Calculated properties

[DFT (PBE)] ordered Mg0.4Zn0.6O in R3m, No. 160, at 6 gigapascals: hole effective mass (harmonic mean over directions) = 0.844 mₑ
[DFT (PBE)] NaNbS2 in P63/mmc: cell volume per atom = 18.0 Å^3/atom [experiment: volume = 17.81 Å³/atom (diffraction)]
[r2SCAN meta-GGA] alpha-cristobalite silica in P4_12_12, No. 92: wavenumber of the lowest-lying optical phonon at the Brillouin zone centre (negative if imaginary) = 51.83 cm⁻¹, direction-averaged optical dielectric constant = 2.202 [experiment: electronic permittivity = 2.21 (in the basal plane)]
[MS2] rock-salt InAs in Fm-3m: cell volume per atom = 22.5 Å^3/atom [experiment: InAs (F-43m): volume = 27.79 Å³/atom (diffraction)]